## AlBN<sub>2</sub> (space group P-4m2), -3% uniaxial strain along [100]
SCAN+rVV10 results
total energy per atom referenced to zero strain: 13.65 meV per atom
stress along the uniaxial loading direction (positive for tension): -18.43 GPa

## Ga<sub>7</sub>AlS<sub>8</sub> (gallium aluminum sulfide) (space group P3m1)
r2SCAN+D3(BJ) results
cell parameter a: 3.576 Å
c-axis lattice parameter: 31.13 Å
ρ<sub>calc</sub>: 3.716 g/cc
mean NN distance: 2.323 Å
min. S–1NN distance: 2.306 Å
d<sub>max</sub> from S to its first coordination shell: 2.330 Å

## YSc<sub>2</sub>InN (yttrium scandium indium nitride) (space group P4/mmm)
DFT (PBEsol) results
elastic constant C<sub>33</sub>: 229.6 GPa
elastic constant C<sub>44</sub>: 71.38 GPa
Voigt-Reuss-Hill Poisson ratio ν<sub>VRH</sub>: 0.200
longitudinal wave speed c<sub>L</sub> in a polycrystal: 6.244 km s⁻¹
polycrystalline shear wave velocity: 3.823 km s⁻¹
Debye temperature derived from elastic moduli: 473.2 K

## intermetallic InHfIr<sub>2</sub> (space group I4/mmm)
DFT-LDA results
mean density of states in a window of roughly ±0.4 eV centred on E<sub>F</sub>: 0.246 states/eV per atom

## C15 TaV2 (space group Fd-3m), -1.6% biaxial strain in the (111) plane
HSE06 hybrid DFT results
cell volume per atom: 14.6 Å³/atom
measured: unstrained TaV2 (Fd-3m): volume 15.29 Å³/atom (diffraction)

## Pb2GeSn (space group Pmm2), at 1.5 GPa
r2SCAN meta-GGA results
mean density of states in a window of roughly ±0.2 eV centred on E<sub>F</sub>: 0.207 states/eV per atom

## GaB<sub>2</sub>N<sub>2</sub>P (space group P3m1)
LAK results
calculated energy gap: 0.00 eV

## Ba<sub>2</sub>Au<sub>2</sub>Na<sub>2</sub>TeSe<sub>3</sub> (space group P1)
DFT-LDA results
remark: doubtful: it includes the strain energy of another functional's geometry
ΔE<sub>mix</sub> vs. P2/c NaAuBaSe<sub>2</sub> and P2/c NaAuBaTe<sub>2</sub>: 4.662 meV per atom

## Ta<sub>4</sub>GeSi (space group I422)
r2SCAN+rVV10 results
mean density of states in a window of roughly ±0.2 eV centred on E<sub>F</sub>: 0.519 states/eV per atom

## intermetallic VCuZn<sub>6</sub> (space group P4/mmm)
r2SCAN meta-GGA results
ρ<sub>calc</sub>: 7.849 g/cc
mean NN distance: 2.605 Å
cell parameter a: 3.949 Å
c-axis lattice parameter: 6.873 Å
mean distance between the vanadium site and the 12 closest atoms: 2.693 Å

## Hg<sub>6</sub>S<sub>2</sub>TeSe<sub>3</sub> (space group P1)
r2SCAN meta-GGA results
mean bond length at the Te site for 4-fold coordination: 2.809 Å

## intermetallic Li<sub>4</sub>IrCu (space group I422)
BEEF-vdW results
mean density of states in a window of roughly ±0.2 eV centred on E<sub>F</sub>: 0.265 states/eV per atom
ħω_p (directional average): 3.819 eV
intraband plasma frequency ω<sub>p</sub> (E ∥ ab): 3.007 eV
unscreened plasma frequency along c: 5.066 eV
product of resistivity and electron mean free path, averaged over directions: 22.29 10⁻¹⁶ Ω m²
product of resistivity and electron mean free path in the ab plane: 30.10 10⁻¹⁶ Ω m²